First-principles data

According to GGA-PBEsol, MnCoP (No. 129) has a magnetization M of 0.89 μB/atom. As measured, MnCoP (Pnma) has a saturation moment per atom of 1 μB (approximate).
At the r²SCAN level, NpCuSbO (No. 129) shows a magnetization M of 0.87 μB/atom.
At the LAK level, CuCrTe2 (Cm) (remark: not the ground state) shows a magnetization M of 0.00 μB/atom.
According to GGA-PBEsol, MnFe2Al (P4/mmm) has a magnetization M of 1.47 μB/atom. As measured, MnFe2Al (Fm-3m) has a saturation moment per atom of 0.3425 μB (2 K, spontaneous magnetization).
According to revTPSS, Ba$_{2}$CoPtN (No. 123) (with the lattice vectors of Ca$_{2}$CoPtN) (remark: doubtful) has a magnetization M of 0.00 μB/atom.
At the MGGAC level, FeCo4Ni2Pd (Pm) shows a magnetization M of 1.53 μB/atom.
According to LDA, USn (No. 166) (uniaxially strained by +2.4% along [0001], zero transverse strain) has a magnetization M of 0.90 μB/atom.
According to v2-sregTM, Co$_{2}$PtSiGe (No. 38) has a magnetization M of 0.00 μB/atom.
At the r²SCAN+D3(BJ) level, Sn$_{2}$V$_{2}$SSe$_{7}$ (No. 156) shows a magnetization M of 0.21 μB/atom.
According to AM05, Mo$_{3}$Co$_{3}$Pt$_{2}$ (No. 25) has a magnetization M of 0.56 μB/atom.
According to LDA, Mg$_{3}$MnO$_{4}$ (No. 47) (+1.6% biaxial strain parallel to (010), zero out-of-plane strain) has a magnetization M of 0.00 μB/atom.
According to HSE03, RuGaCl$_{6}$ (No. 148) has a magnetization M of 0.12 μB/atom.
According to GGA-PBEsol, Fe3CoPt2Ni2 (Pmmm) has a magnetization M of 1.48 μB/atom.
At the v2-sregTM level, UAg$_{2}$Si$_{2}$ (No. 139) shows a magnetization M of 0.00 μB/atom.
According to GGA-PBEsol, Ru$_{3}$CoAgAl$_{4}$ (No. 42) (+3.6% (001) biaxial strain) has a magnetization M of 0.25 μB/atom.
At the LDA level, Cr$_{5}$Fe$_{3}$ (No. 65) shows a magnetization M of 0.66 μB/atom.
At the LDA level, K$_{2}$MnGeF$_{6}$ (No. 148) (120-degree spiral spin configuration) shows a magnetization M of 0.00 μB/atom.
According to r²SCAN, La2CrAlO6 (P4/mmm) (on the lattice of Ac2CrAlO6) has a magnetization M of 0.30 μB/atom.
At the HISS level, CaGdSeS (No. 99) (remark: not the ground state) shows a magnetization M of 1.81 μB/atom.
According to GGA-PBEsol, CrAl (No. 227) has a magnetization M of 0.00 μB/atom.
According to MS1, MnI$_{2}$ (No. 12) has a magnetization M of 0.00 μB/atom.
At the MS0 level, LiNi$_{5}$ (No. 155) shows a magnetization M of 0.55 μB/atom.
At the HSE level, CdCr2GeO6 (R3) (on the lattice of CdCr2SnO6) shows a magnetization M of 0.60 μB/atom.
At the GGA-PBEsol level, FeZnSn$_{2}$O$_{6}$ (No. 146) shows a magnetization M of 0.41 μB/atom.
At the HSEsol level, Cu$_{5}$Co$_{6}$Ga (No. 65) (remark: doubtful: it relaxed to a cell whose proportions differ from the given one's by over 8%) shows a magnetization M of 1.00 μB/atom.
At the GGA-PBEsol level, TaV$_{2}$MoO$_{6}$ (No. 146) (+0.8% (0001) biaxial strain) (remark: doubtful: the cells may differ in a second way, such as a distortion that only some of them made, so their differences needn't come from the stated change) shows a magnetization M of 0.31 μB/atom.
According to r²SCAN, Rh$_{4}$NiCu (No. 156) has a magnetization M of 0.66 μB/atom.
At the WC level, TaCo$_{6}$Ti$_{5}$ (No. 65) (remark: doubtful) shows a magnetization M of 0.41 μB/atom.
At the MS0 level, FeS$_{6}$F$_{2}$ (No. 2) (spins antiparallel between neighbouring (100) planes) shows a magnetization M of 0.00 μB/atom.
According to GGA-PBEsol, Sr$_{2}$CoGa$_{2}$O$_{6}$ (No. 12) has a magnetization M of 0.27 μB/atom.
At the HSE level, MnTe (No. 136) (with the lattice vectors of ZnTe) shows a magnetization M of 2.50 μB/atom.
According to LDA (VWN), fcc Fe (No. 225) (-1% strain applied along the [110] axis) has a magnetization M of 2.42 μB/atom. In experiments on Fe (fcc, Fm-3m), the saturation moment per atom is 2.5 μB (film, metastable fcc, epitaxial, high-spin, lattice constant 3.65 A).